Q: What does PBE+U give for BiCo3F12 in Im-3m?
A: The calculated band gap on the k-point mesh, which may exceed the true gap (0 if below 0.1 eV) is 1.27 eV.

Task: estimate the RPBE result for In4PAsSb2 in P3m1 (-0.75% biaxial strain in the (0001) plane).
Answer: strain energy Es 1.039 meV atom⁻¹ and mean in-plane normal stress in the tension-positive convention -0.662 GPa

Q: What does PBE give for lead ferrotantalate in P4/mmm?
A: The average volume per atom is 13.1 A^3/atom.

Task: estimate the MACE-MPA-0 (machine-learned potential) result for In2BAs3 in P3m1 (under uniaxial strain of +1% in the [0001] direction, other dimensions fixed).
Answer: strain energy Es 0.879 meV atom⁻¹ and σ_uniaxial (tensile > 0) 1.126 GPa

Task: estimate the LDA result for rubidium hexafluorostannate(IV) in P-3.
Answer: average volume per atom 15.4 A^3/atom

Q: What does r2SCAN give for tantalum(V) oxide in Cm (+4.5% [100]/[010] shear strain)?
A: The average nearest-neighbor distance is 1.932 angstrom and the distance from oxygen to the closest atom in its first coordination shell is 1.864 angstrom.

Q: What does PBE give for Zn2GaSi in Fm-3m (at 12 GPa) (remark: doubtful: the k-mesh, or the interpolation on it, may be too coarse)?
A: The DOS within ~0.2 eV of EF is 0.411 states/eV per atom and the mean Fermi velocity ⟨vF⟩ is 11.22 10⁵ m/s.

Q: What does PET-OMat-S (machine-learned potential) give for Ni5Zn2Al3 in P4/mmm?
A: The formation enthalpy is -0.49 eV per atom.

Task: estimate the PBEsol result for ordered Hg0.25Cd0.75S0.5Te0.5 in P3m1 (lattice parameters set to HgZn3S2Te2 values).
Answer: average nearest-neighbor distance 2.474 angstrom and Cd-site bond length averaged over the 4 nearest neighbours 2.524 angstrom

Task: estimate the r2SCAN result for a 2D sheet of LaZrBr2 (remark: doubtful).
Answer: work function φ 4.31 eV

Task: estimate the PBE result for CuCoNi2Al4 in Pmmm (+2% uniaxial deformation along [010]).
Answer: calculated energy gap 0.00 eV

Q: What does PET-OMat-S (machine-learned potential) give for ordered Hf0.5Ti0.5N in P4/mmm (+0.8% uniaxial deformation along [110])?
A: The average volume per atom is 10.8 A^3/atom.

Q: What does PBE give for O3-sodium cobalt oxide (at 10 GPa) (remark: doubtful)?
A: The static dielectric constant ε0 is 10.1.

Q: What does LDA give for MgZn5O6 in Cm?
A: The hole effective mass (harmonic mean over directions) is 0.571 m₀.

Q: What does SevenNet-0 (machine-learned potential) give for ordered HgSe0.4Te0.6 in C2 ((001) biaxial strain, ε = +1.5%)?
A: The strain energy Es is 1.575 meV atom⁻¹ and the mean in-plane normal stress in the tension-positive convention is 0.491 GPa.

Q: What does PBEsol give for Fe4P in Pm-3m?
A: The calculated energy gap is 0.00 eV.

Task: estimate the r²SCAN+D3(BJ) result for ZrSnS2Se2 in Cm (-1.2% biaxial strain in the (100) plane).
Answer: average volume per atom 24.3 A^3/atom

Q: What does HSE06+D3(BJ)-ATM give for orthorhombic tridymite (silicon(IV) oxide) in C2221 (under uniaxial strain of +4.5% in the [010] direction, other dimensions fixed)?
A: The calculated Eg (direct) is 7.209 eV.
When unstrained SiO2 (P42/mnm) is measured, the optical gap is 8.75 eV (single crystal, 290 K, optical absorption threshold).

Task: estimate the PBE result for TaIrO4 in P21/c (remark: doubtful: the gap is so narrow that the bands may be inverted).
Answer: average electron effective mass 0.83 m₀

Task: estimate the PBE result for NaLiSbNbS6 in R3 (+3% uniaxial deformation along [0001]).
Answer: average lateral strain -0.150 %

Q: What does LDA give for Li6CoSn2 in P-62m?
A: The calculated energy gap is 0.00 eV.

Task: estimate the SevenNet-0 (machine-learned potential) result for Mg3CuO4 in Pm-3m.
Answer: average volume per atom 9.6 A^3/atom

Q: What does SCAN give for Si3CGe2 in P3m1 (remark: doubtful)?
A: The DOS within ~0.2 eV of EF is 0.082 states/eV per atom.

Q: What does PBEsol give for ordered Al0.5Ga0.5P0.5As0.5 in Pmm2?
A: The average volume per atom is 21.5 A^3/atom.

Task: estimate the MACE-MPA-0 (machine-learned potential) result for cubic sodium tetraselenoantimonate in I-43m.
Answer: average volume per atom 27.3 A^3/atom
In experiments on it, the volume is 26.38 Å³/atom (diffraction).

Task: estimate the PBE result for a 2D sheet of CaH2O2.
Answer: unit-cell edge length a 3.630 angstrom, height difference Δz between the highest and lowest atoms 4.217 angstrom, distance from calcium to the closest atom in its first coordination shell 2.385 angstrom and longest Ca bond length in the first coordination shell 2.385 angstrom

Q: What does r2SCAN give for B1 strontium monoselenide?
A: The average volume per atom is 30.9 A^3/atom.
When SrSe (Fm-3m) is measured, the volume is 30.23 Å³/atom (diffraction).

Q: What does PBEsol give for Li3Ag in Fm-3m?
A: The DOS within ~0.2 eV of EF is 0.374 states/eV per atom, the mean Fermi velocity ⟨vF⟩ is 7.470 10⁵ m/s, the GH is 8.28 GPa, the Hill Young's modulus EH is 22.62 GPa, the c11 is 30.07 GPa and the c12 is 27.44 GPa.

Q: What does HSE06@PBE give for Sr2ZrSnO6 in C2/m?
A: The calculated Eg (direct) is 5.574 eV.

Q: What does PBE+U give for Na2TiO3 in Immm?
A: The calculated Eg (direct) is 2.116 eV.

Task: estimate the PBE result for Y2Co17C in C2/m.
Answer: average volume per atom 12.3 A^3/atom

Q: What does PET-MAD-S 1.6 (machine-learned potential) give for Y2Sc3N5 in C2/m?
A: The GH is 138.6 GPa and the Hill Young's modulus EH is 325.6 GPa.